First-principles data

DFT-r2SCAN run on Mn2Ga5 [P4/mbm, No. 127], under biaxial strain of -1.5% in the (001) plane finished: volume = 14.5 Å³ per atom [expt.: unstrained Mn2Ga5 (P4/mbm): volume 15.19 Å³/atom (293 K, diffraction)]